First-principles data

## trigonal CsRbTeF6 [#143], +1% biaxial strain in the (0001) plane, other dimensions held
GGA-PBEsol results
strain energy E_s: 0.609 meV per atom
mean in-plane stress σ_∥ (positive = tensile): 0.513 GPa

## NbAg4 [I4/m]
vdW-DF2 results
formation enthalpy: 0.33 eV atom⁻¹

## tetragonal Y2NBi [#129], -1% biaxial strain in the (110) plane
HSE06 hybrid DFT results
calculated energy gap: 0.00 eV

## trigonal LaAlSi2 [#164]
GGA-PBEsol results
remark: without LO-TO splitting
highest phonon wavenumber at q = 0 (without LO–TO splitting): 382 cm⁻¹

## L12 CrPt3, +1.5% biaxial strain in the (110) plane
r²SCAN+SOC results
net spin moment: 0.76 μB per atom
experimental value: CrPt3 (Pm-3m): net moment 0.63 μB/atom (from the magnetisation, on an annealed alloy)

## monoclinic Zn6Te5O [#6]
HSE06 hybrid DFT results
calculated energy gap: 0.40 eV

## CaPtSn2Si [I4mm]
r2SCAN meta-GGA results
density of states N(E) averaged over approximately E_F ± 0.2 eV: 0.241 states/eV per atom
polycrystalline shear modulus in the Voigt-Reuss-Hill approximation: 27.64 GPa
VRH-averaged elastic modulus E: 74.50 GPa
elastic stiffness coefficient c11: 111.3 GPa
elastic stiffness coefficient c12: 56.94 GPa
elastic stiffness coefficient c13: 69.48 GPa

## tetragonal Ti3Pd5 [#123]
r²SCAN+D3(BJ)-ATM results
calculated energy gap: 0.00 eV